Simulation summary

## tetragonal Li₂MgSiS₄ (I4̄2m, No. 121)
HSE06 hybrid DFT results
calculated direct band gap: 4.568 eV
directional harmonic mean hole mass ⟨1/m_h*⟩⁻¹: 1.362 m₀

## monoclinic C₄Se₆ (P2₁/c, No. 14)
HSE06+D3(BJ) results
calculated direct band gap: 1.823 eV
directional harmonic mean hole mass ⟨1/m_h*⟩⁻¹: 1.218 m₀

## tetragonal Sr₂TeSe₂ (I4/mmm, No. 139), under 4 GPa pressure
HSE06 hybrid DFT results
calculated direct band gap: 2.413 eV
directional harmonic mean hole mass ⟨1/m_h*⟩⁻¹: 0.485 m₀

## Ca4SbBr5 (C2/m), -1.5% uniaxial strain along [010]
HISS results
calculated direct band gap: 2.288 eV
directional harmonic mean hole mass ⟨1/m_h*⟩⁻¹: 0.539 m₀

## triclinic C₆H₆N₄O₂ (P1̄, No. 2), under 6 GPa pressure
rVV10 results
remark: doubtful: the cell isn't fully relaxed
calculated direct band gap: 2.207 eV

## 2H-YCuO2 (P63/mmc), +2.4% biaxial strain in the (10-10) plane
HSE06 hybrid DFT results
calculated direct band gap: 4.138 eV

## hexagonal La₂O₂S (P3̄m1, No. 164)
B3PW91 results
calculated direct band gap: 4.927 eV

## trigonal SnHf₂S₂Se₄ (P3m1, No. 156), under 3 GPa pressure
DFT-LDA results
remark: doubtful: the gap is so narrow that the bands may be crossed or inverted
calculated direct band gap: 1.095 eV

## CO2 (P42/mnm), at 2 GPa
B3LYP results
calculated direct band gap: 9.480 eV

## rhombohedral TiNBr (R3̄m, No. 166)
HSE06+D3(BJ) results
calculated direct band gap: 2.289 eV

## rhombohedral Cu₆SrF₈ (R3̄, No. 148), (0001) biaxial strain, ε_∥ = +2.25%, ε_⊥ = 0
DFT (PBEsol) results
calculated direct band gap: 0.399 eV

## rhombohedral Sr₂SbI (R3̄m, No. 166)
RS-DDH results
calculated direct band gap: 2.375 eV

## monoclinic C₆H₁₈SSi₂ (C2/c, No. 15), under 4 GPa pressure
DSH results
calculated direct band gap: 8.153 eV

## triclinic H₃Se₂ (P1, No. 1)
rev-vdW-DF2 results
calculated direct band gap: 2.508 eV

## Ga8N2AsP3Sb2 (C2)
HSE06 hybrid DFT results
calculated direct band gap: 1.543 eV
median optical excitation energy: 4.759 eV

## monoclinic Ga₂TeSe₄ (C2/m, No. 12)
r²SCAN+D3(BJ) results
calculated direct band gap: 1.415 eV

## rhombohedral COSe (R3m, No. 160), lattice parameters set to COS values
DD-RSH-CAM results
calculated direct band gap: 6.798 eV

## tetragonal SnZnAg₂S₄ (I4̄2m, No. 121), under 1.5 GPa pressure
HSE06 hybrid DFT results
calculated direct band gap: 1.476 eV

## trigonal PbHg₅S₃Se₃ (P3m1, No. 156)
HSE06 hybrid DFT results
calculated direct band gap: 0.532 eV

## wolframite-type NbInO₄
HSE06 hybrid DFT results
calculated direct band gap: 5.038 eV

## tetragonal Zn₃S₂Se (P4̄m2, No. 115)
HSE06 hybrid DFT results
calculated direct band gap: 2.851 eV
directional harmonic mean hole mass ⟨1/m_h*⟩⁻¹: 0.445 m₀

## tetragonal AlGaAs₂ (P4̄m2, No. 115), +5.4% shear, axes [100] and [001]
HSE03 results
calculated direct band gap: 1.555 eV

## β-cristobalite SiO2 (I-42d)
GLLB-SC results
calculated direct band gap: 10.31 eV
expt.: SiO2 (P42/mnm): optical gap 8.75 eV (single crystal, 290 K, optical absorption threshold)

## trigonal LaHBrI (P3̄m1, No. 164), lattice parameters set to YHBrI values
HSE06+D3(BJ) results
calculated direct band gap: 3.876 eV